According to r²SCAN, the Mo-Ni compound MoNi3 (space group Pmmm) has a volume per atom of 11.7 Å3/atom. Experiment gives MoNi3 (Pmmn) a volume of 11.90 Å³/atom (diffraction).

At the GGA-PBEsol level, GaB3P3Sb (space group Cm) (remark: without LO-TO splitting) shows a maximum zone-center phonon frequency (no LO-TO splitting) of 727 cm-1.

According to PET-MAD-S 1.6 (machine-learned potential), IrSiS (space group P21/c) has a bulk modulus B of 150 GPa.

According to HSE, ZnIn3PTe2Se2 (space group P1) has a mean Se–neighbor distance (3 nearest neighbors) of 2.582 Å.

At the HSE level, Sn2CdSe2Te (space group P3m1) shows a volume per atom of 27.7 Å3/atom.

According to evGW0@PBEsol, the magnesium zinc telluride MgZn5Te6 (space group P3m1) (biaxially strained by +1.6% in the (10-10) plane) has a calculated band gap of 2.22 eV.

According to HSE, Al2GaRuSc3Ge2 (space group Amm2) has a density of states within about 0.2 eV of the Fermi energy of 0.171 states/eV per atom.

According to PET-OMAD-S (machine-learned potential), YCu3Sb2 (space group P-3m1) has an E_f of -0.33 eV atom⁻¹.

According to GGA-PBEsol, PbRuTeO6 (space group P312) (at 10 GPa) has a lowest zone-centre optic mode frequency (negative when imaginary) of 85.09 cm-1.

According to GGA-PBEsol, Hf2Cr3Mn (space group R-3m) (+2.4% uniaxial strain along [11-20]) has a density of states within about 0.2 eV of the Fermi energy of 0.689 states/eV per atom, a strain energy of 5.194 meV atom⁻¹ and a σ (uniaxial, tension positive) of 4.927 GPa.

At the r2SCAN+D3(BJ) level, CaGa2SiN4 (space group I-42m) (at 6 GPa) shows a low-frequency dielectric constant of 11.1.

According to SCAN+rVV10, the cadmium boride Cd2B (space group P-3m1) has a density of states within about 0.2 eV of the Fermi energy of 0.282 states/eV per atom.

According to r²SCAN, Hf3VN4 (space group Pmm2) has an e-ph coupling constant of 0.901 and an electron mean free path λ (300 K) of 2.185 nm.

At the HISS+SOC level, Hg4SSe2Te (space group P-4m2) (remark: doubtful: the gap is so narrow that the bands may be crossed or inverted) shows a calculated minimum direct band gap of 0.077 eV.

According to HSE, the titanium hafnium boride TiHf3B4 (space group Pmm2) has a Debye temperature Θ_D from the average sound velocity of 594.5 K.

According to r²SCAN, the Pt-Cd-Ag compound PtCdAg2 (space group P-6m2) has a density of 12.62 g/cm^3, an average distance from each atom to its closest neighbor of 2.865 Å, an a of 2.878 Å, a cell parameter along the c axis of 9.598 Å and an average distance from the Cd site to its 12 nearest neighbors of 2.927 Å.

According to HSE, B4P3Sb (space group Amm2) (+0.75% uniaxial strain along [001]) has a calculated minimum direct band gap of 1.259 eV.

At the GGA-PBEsol level, TaAsSe (space group Pbcm) shows a density of 9.852 g/cm^3, an average distance from each atom to its closest neighbor of 2.597 Å, an a of 6.324 Å, a cell length b of 7.100 Å, a cell parameter along the c axis of 5.028 Å and an average distance from the Se site to its 3 nearest neighbors of 2.719 Å.

According to HISS, the lanthanum nickel oxide LaNiO4 (space group P-1) (-1% strain applied along the [001] axis) (remark: doubtful) has a calculated band gap of 3.24 eV.

At the DD-PBE0 level, Cs2LiIrBr6 (space group P-3m1) shows a calculated minimum direct band gap of 4.337 eV.

At the GGA-PBEsol level, Si5CGe4 (space group I-4m2) (under +1.2% shear between [110] and [001]) (remark: without LO-TO splitting) shows a maximum zone-center phonon frequency (no LO-TO splitting) of 517 cm-1.

According to SCAN, the Pd-Cu-In compound Pd2CuIn (space group P4/mmm) has an E_f of -0.42 eV atom⁻¹.

At the PET-MAD-S 1.6 (machine-learned potential) level, the Ti-Ta-Sn compound Ti3TaSn2 (space group P-3m1) shows an E_f of -0.33 eV atom⁻¹.

At the SCAN+rVV10 level, ε-SnAg3 (biaxially strained by -1% in the (001) plane) shows a calculated band gap of 0.00 eV. Experiment gives unstrained SnAg3 (Pmmn) a band gap of 0 eV (a metal, no gap).